Calculated properties

According to DFT (PBE), galena (lead monosulfide) (under biaxial strain of +0.5% in the (001) plane) has an E_strain of 0.554 meV/atom and an average in-plane stress (tensile positive) of 0.665 GPa. At the DFT-LDA level, V2S5 [Cmmm] (started as P2/m) shows a magnetic moment of 0.1 μB per atom. At the DFT-LDA level, Mo3Co3Ge2Si [P-6, no. 174] (remark: doubtful: it includes the strain energy of another functional's geometry) shows an enthalpy of formation of -0.3 eV per atom. According to HSE06 hybrid DFT, Cd5Se4Te [Imm2, no. 44] has a calculated band gap Eg of 1.3 eV. As measured, CdSe0.8Te0.2 (alloy, P63mc) has a band gap of 1.56 eV (film, optical absorption). According to DFT (PBEsol), CuAl2Se4 [Fd-3m, no. 227] has an enthalpy of formation of -0.6 eV per atom. According to r2SCAN meta-GGA, Sc2ZnSn [P4/mmm, no. 123] has a density of states within about 0.2 eV of the Fermi energy of 0.509 states/eV per atom and an avg. Fermi velocity vF of 3.401 10⁵ m/s. According to DFT (PBE), HfZr2TaO8 [C222] (remark: doubtful) has a density of states within about 0.4 eV of the Fermi energy of 0.295 states/eV per atom. At the DFT (PBEsol) level, ScIn3O6 [P-3m1, no. 164] shows an electron band mass of 0.22 mₑ. At the revPBE+D3(BJ) level, wurtzite indium monoantimonide [P63mc, no. 186] ((11-20) plane strained biaxially by +1%, remaining dimensions unchanged) (remark: without LO-TO splitting) shows an ω_max(Γ) of 178 cm-1. As measured, unstrained InSb (F-43m) has a highest zone-centre phonon of 179.5 cm⁻¹ (300 K, THz-TDS and far-FTIR reflectivity). According to DFT (PBEsol), L12 Pd3Sn [Pm-3m, no. 221] (+1% [111] uniaxial strain, lateral dimensions fixed) has a min. optical phonon freq. at Γ (imag. as negative) of 107.3 cm-1. At the DFT (PBE) level, Ti6AlN7 [C2/m, no. 12] shows an elastic Debye temperature θD of 929.7 K. According to DFT-LDA, NiCu6Al [R-3m, no. 166] (same cell size and shape as PtCu6Al) has a density of states within about 0.2 eV of the Fermi energy of 0.421 states/eV per atom. According to DFT (PBE), YSc2GaN4 [P4/mmm, no. 123] (under biaxial strain of +0.75% in the (001) plane) has an atomic volume of 12 Å3/atom. At the PBE+D3(BJ) level, BiSbSe2Te [R3m, no. 160] ((0001) plane strained biaxially by +2.4%, remaining dimensions unchanged) shows an E_strain of 10.46 meV/atom and an average in-plane stress (tensile positive) of 2.311 GPa. At the PBE+D3(BJ) level, MoNbS2Se2 [P-6m2] shows a ρ of 5.951 g/cm^3, a mean nearest-neighbour distance of 2.496 Å, an a of 3.291 Å, a c-axis length of 12.22 Å and a mean distance between the niobium site and the 6 closest atoms of 2.465 Å. According to DFT (PBEsol), CsO3Cl [P21/m, no. 11] has an atomic volume of 22 Å3/atom. Measurements on CsO3Cl (R3m) find a volume of 19.67 Å³/atom (298 K, diffraction). At the r2SCAN meta-GGA level, GeBiSbTe4 [C2/m] (-1% biaxial strain in the (010) plane) (remark: doubtful: the average over energy may be far from the value at the Fermi level itself, and can even change the other way) shows a density of states within about 0.4 eV of the Fermi energy of 0.418 states/eV per atom. According to RPBE+D3, aluminum monophosphide (AlP) [R-3m, no. 166] has an atomic volume of 21 Å3/atom. At the DFT (PBE) level, InYAl2N4 [P-42m, no. 111] shows an electron band mass of 0.22 mₑ. At the DFT (PBE) level, stannic selenide (SnSe2) [I-42d, no. 122] shows a bulk modulus K of 10 GPa. At the DFT (PBE) level, CsAs4F13 [I-4, no. 82] shows a calculated band gap Eg of 5.4 eV. According to DFT (PBEsol), yttrium(III) phosphide (YP) [Fm-3m, no. 225] has a ρ of 4.533 g/cm^3, a mean nearest-neighbour distance of 2.800 Å, an a of 5.601 Å and a mean distance between the phosphorus site and the 6 closest atoms of 2.800 Å. Experiment gives it a density of 4.32 g/cm³ (X-ray) and a = 5.652 Å (diffraction). At the DFT (PBE) level, Ni3BGe [I4/mcm] shows an a of 5.287 Å and a c-axis length of 7.987 Å. According to r2SCAN meta-GGA, Hf2CSi [Pmmn] has an a of 3.260 Å, a lattice constant b of 5.113 Å, a c-axis length of 7.518 Å, a ρ of 10.52 g/cm^3, a mean nearest-neighbour distance of 2.346 Å and a min. Hf–1NN distance of 2.259 Å. At the DFT-LDA level, 4H-plumbous iodide (remark: without LO-TO splitting) shows an ω_max(Γ) of 132 cm-1. Experimentally, PbI2 (layered hexagonal, P-3m1) has a highest zone-centre phonon of 94.1 cm⁻¹ (film, 300 K, Raman). According to PET-OMat-S (machine-learned potential), TaNbC2 [P-6m2, no. 187] has an atomic volume of 12 Å3/atom. According to r2SCAN meta-GGA, LaLuScAlO6 [R3, no. 146] has a ρ of 6.283 g/cm^3, a mean nearest-neighbour distance of 2.030 Å, an a of 5.506 Å, a c-axis length of 14.55 Å and a mean distance between the lanthanum site and the 6 closest atoms of 2.564 Å. According to DFT-LDA, GeGa2Se4 [R-3m, no. 166] has an enthalpy of formation of -0.4 eV per atom. At the DFT (PBEsol) level, GaAl3As3Sb [R3m, no. 160] shows an atomic volume of 24 Å3/atom. At the DFT (PBEsol) level, CdHg2S3 [P3m1] shows a ρ of 6.682 g/cm^3, a mean nearest-neighbour distance of 2.538 Å, an a of 4.153 Å, a c-axis length of 10.15 Å and a mean distance between the sulfur site and the 4 closest atoms of 2.541 Å. According to SCAN, Fe6PtNi [P4/mmm] has a magnetic moment of 2.3 μB per atom. According to DFT (PBE), Ta3VO10 [Amm2] (remark: doubtful) has an orientationally averaged effective hole mass (harmonic average) of 4.707 mₑ.